First-principles data

K2Ag4S3 (space group C2/m) by DFT-HSE06 -> mean atomic volume 23.4 Å³/atom; vs lab value: volume = 22.82 Å³/atom (diffraction)
B₂BaHfO₆ (space group R3̄c) by the RPA on formation and cohesion (on r²SCAN's orbitals) -> RPA cohesive energy 6.62 eV atom⁻¹, RPA formation energy -3.21 eV atom⁻¹
ScB3O6 (space group Ibam) by DFT-HSE06 -> calculated bandgap energy 5.86 eV
SrCa(O2)2 (space group C2/m) by DFT-r2SCAN -> mass density 3.81 g/cm³, cohesive energy (E_coh) 4.63 eV atom⁻¹
As₂In₂ORb₂ (space group C2/m) by r²SCAN+rVV10 -> formation enthalpy -0.93 eV atom⁻¹
BBaF₂GaO₃ (space group P6₃/m) by DFT-r2SCAN -> rigidity modulus 43 GPa, Young modulus 109 GPa
S₄SiSr₂ (space group P2₁/m) by DFT-r2SCAN -> bulk modulus B 38 GPa
calcium copper oxide CaCu₂O₂ (space group I4₁/amd) by r²SCAN+rVV10 -> calculated bandgap energy 1.61 eV